| formula | space group | case | functional | remark | result | measured |
|---|---|---|---|---|---|---|
| KMnCO₃F | P-6c2 | - | r2SCAN+U | - | highest magnetic moment on any atom 4.21 μB; Js 0.00 T; energy by which FM order is favored over the best competing order -14 meV per magnetic atom | - |
| KTiF3 | I4/mcm | - | r2SCAN+rVV10 | - | average volume per atom 14.4 A^3/atom | - |
| AgAuI2 | P-42m | - | r2SCAN+rVV10 | - | theoretical E_gap 1.71 eV | - |
| HfOs₂Ge | Fm-3m | - | HSE06 hybrid DFT | - | theoretical E_gap 0.00 eV | - |
| Zr₂CsSe₄ | P2/m | NM calculation | DFT (PBE) | - | theoretical E_gap 0.00 eV | - |
| CrNa₂O₃ | Cmc2₁ | - | r2SCAN+U | the magnetic order is undecided | highest magnetic moment on any atom 1.53 μB; Js 0.29 T; energy by which FM order is favored over the best competing order 0.0 meV per magnetic atom | - |
| MoZn₂O₄ | Imm2 | - | HSE06 hybrid DFT | - | theoretical E_gap 1.58 eV | - |
| Ru₃Mn₃CaP₄ | P-6m2 | - | r2SCAN meta-GGA | - | net magnetic moment μ 0.85 Bohr magnetons per atom | - |
| FeNiCs₂O₄ | P-1 | - | r2SCAN+U | - | highest magnetic moment on any atom 3.62 μB; Js 0.00 T; energy by which FM order is favored over the best competing order -4 meV per magnetic atom | - |
| HgTlBr₃ | Pnma | - | HSE06 hybrid DFT | - | theoretical E_gap 2.02 eV | - |
| LiCr2F6 | P1 | element: Cr | r2SCAN+U+V | - | average linear-response Hubbard U (r2SCAN) 5.74 eV; average intersite interaction V with the ligands from r2SCAN linear-response theory 1.18 eV | - |
| VTiSb | P4/nmm | - | r2SCAN meta-GGA | - | average volume per atom 17.8 A^3/atom | - |
| PtAs2O6 | P-31m | - | r2SCAN meta-GGA | - | ΔHf -0.94 eV atom⁻¹ | - |
| PbPd₂Ho₂ | P4/mbm | - | r2SCAN meta-GGA | 4f moments left out | net magnetic moment μ 0.00 Bohr magnetons per atom | - |
| KIr2B2 | I4/mmm | - | r2SCAN meta-GGA | - | net magnetic moment μ 0.00 Bohr magnetons per atom | - |
| D022 Ni₃Mo | - | - | r2SCAN meta-GGA | - | net magnetic moment μ 0.00 Bohr magnetons per atom | - |
| HgNaP | P6₃/mmc | - | HSE06 hybrid DFT | - | net magnetic moment μ 0.00 Bohr magnetons per atom | - |
| NbSiO₄ | I4₁/amd | - | r2SCAN meta-GGA | - | density ρ 4.80 g/cm³; energy relative to the most stable decomposition products 101 meV per atom; cohesive energy 6.55 eV atom⁻¹ | - |
| NaOH·3H₂O | Cm | - | r2SCAN+rVV10 | - | average volume per atom 7.4 A^3/atom | - |
| CrCuS₂ | R3m | - | r2SCAN meta-GGA | - | density ρ 4.57 g/cm³; energy relative to the most stable decomposition products 10 meV per atom; cohesive energy 4.09 eV atom⁻¹ | - |
| Li3Tl | Pm-3m | - | r2SCAN meta-GGA | - | net magnetic moment μ 0.00 Bohr magnetons per atom | - |
| GdCs₃Cl₆ | P-31c | - | DFT (PBE) | - | highest magnetic moment on any atom 6.89 μB; Js 0.18 T; energy by which FM order is favored over the best competing order 0.0 meV per magnetic atom | - |
| RhTeI | P3m1 | - | r2SCAN+D4 | - | average volume per atom 28.1 A^3/atom | - |
| SiO₂ | Fdd2 | - | DFT (PBE) | - | theoretical lowest direct bandgap 5.63 eV | SiO2 (P42/mnm): optical gap 8.75 eV (single crystal, 290 K, optical absorption threshold) |
| MgLiH₃ | R3c | - | r2SCAN meta-GGA | - | density ρ 1.22 g/cm³; energy relative to the most stable decomposition products 9 meV per atom; cohesive energy 2.40 eV atom⁻¹ | - |
| demicheleite-(I) (BiSI) | - | - | HSE06 hybrid DFT | - | theoretical lowest direct bandgap 2.50 eV | smallest direct gap 1.63 eV (room-temperature photoluminescence peak) |
| V₇Ta₅B₈ | Amm2 | - | r2SCAN meta-GGA | - | average volume per atom 11.0 A^3/atom | - |
| Ni₄CeLiAs₄ | Pmma | - | r2SCAN meta-GGA | - | net magnetic moment μ 0.00 Bohr magnetons per atom | - |
| CoUH | Cmcm | - | r2SCAN meta-GGA | - | theoretical E_gap 0.00 eV | - |
| Pt₃NiCaO₈ | R-3m | - | PBEsol+DMFT at 600 K | - | magnetic-ion contribution to the states at the poorer edge of that gap 0.0 % | - |
| Tm₂Ba₃O₆ | R-3m | - | HSE06 hybrid DFT | 4f levels left out | theoretical E_gap 4.06 eV | - |
| GdSF | P4/nmm | - | DFT (PBE) | - | theoretical lowest direct bandgap 1.29 eV | band gap 2.53 eV (optical absorption edge) |